Simulation summary

Calculations on B₆N₅P in R3 (-3.6% biaxial (0001) strain at constant perpendicular cell length) with revPBE yield a mean electron mass of 0.40 m_e.
Calculations on SiGe in Pmm2 with PET-MAD-S 1.6 (machine-learned potential) yield a lowest optical phonon at the zone centre (negative if imaginary) of 72.52 cm⁻¹.
Calculations on Y₂GaAlN₄ in P3m1 (external pressure of 3 GPa) with HSE06 yield a computed smallest direct gap of 2.549 eV.
With LDA, we obtain for Ga3N2Sb in P3m1 (+2.25% biaxial strain in the (0001) plane) a computed band gap of 0.00 eV.
Measurements on Ca2GeO4 (Pnma) find a volume of 14.46 Å³/atom (295 K, diffraction). Calculations on calcium orthogermanate in P6₃mc with PBEsol yield a volume of 14.7 Å³/atom.
Measurements on AlN (P63mc) find a Poisson's ratio of 0.24 (ceramic, 298 K, hot-pressed) and a transverse speed of sound of 6280 m/s, or 6.28 km/s (ceramic). Measurements on AlN (hexagonal, P63mc) find a Debye temperature of 950 K (from elastic constants, from polycrystalline elastic constants). Measurements on AlN (wurtzite, P63mc) find a longitudinal speed of sound of 11354 m/s. With r2SCAN, we obtain for aluminum nitride in Fm3̄m a Poisson's ratio (Hill average) of 0.161, a longitudinal speed of sound in a polycrystal of 12.06 km/s, a transverse speed of sound in a polycrystal of 7.665 km/s and an elastic Debye temperature of 1244 K.
With PBEsol, we obtain for BaCdSnH₂ in P3m1 (remark: doubtful: differences from other cells or methods may come from unequal k-meshes, smearings or other settings) a bulk modulus of 39 GPa.
With PBEsol+U, we obtain for perovskite potassium nickel trifluoride (+1.5% biaxial (001) strain at constant perpendicular cell length) (remark: not the ground state) a net moment of 0.40 μB/atom.